Simulation summary

LDA run on rock-salt argentous fluoride (space group Fm-3m), (110)-plane biaxial strain: +0.5% finished: average volume per atom = 13.9 Å3/atom [experimental value: unstrained AgF (Fm-3m): volume = 14.89 Å³/atom (diffraction)]
PBE+D3(BJ) run on CsRbBr2 (space group P4/mmm) finished: average volume per atom = 37.9 Å3/atom
r2SCAN run on 2H-germanium finished: average volume per atom = 22.8 Å3/atom [experimental value: Ge (Fd-3m): volume = 22.64 Å³/atom (298 K, diffraction)]
PET-MAD-S 1.6 (machine-learned potential) run on silicon(IV) oxide (space group Pna2_1), (001)-plane biaxial strain: +3% finished: average volume per atom = 15.5 Å3/atom [experimental value: unstrained SiO2 (P3121): volume = 12.62 Å³/atom (diffraction)]
PBE run on B2 NiTi (space group Pm-3m) finished: average volume per atom = 13.6 Å3/atom [experimental value: NiTi (P21/m): volume = 13.64 Å³/atom (diffraction)]
LDA run on Pb2SSe (space group P4/mmm), at p = 1 GPa finished: average volume per atom = 25.4 Å3/atom
PBEsol run on Ru4RhCoAl6 (space group P4mm), (001)-plane biaxial strain: +0.75% finished: average volume per atom = 13.1 Å3/atom
PBE run on tungsten monophosphide (space group I4_1md) finished: average volume per atom = 14.7 Å3/atom [experimental value: WP (Pnma): volume = 14.39 Å³/atom (diffraction)]
PBEsol run on In3GaN4 (space group P3m1) finished: average volume per atom = 14.5 Å3/atom
PBE run on HfMoCN (space group P3m1) finished: average volume per atom = 11.3 Å3/atom
PBEsol run on HfZr3Se8 (space group C2/m) finished: average volume per atom = 24.8 Å3/atom
PET-OMAD-S (machine-learned potential) run on ScInN2 (space group R-3m), (0001)-plane biaxial strain: +2% finished: average volume per atom = 12.2 Å3/atom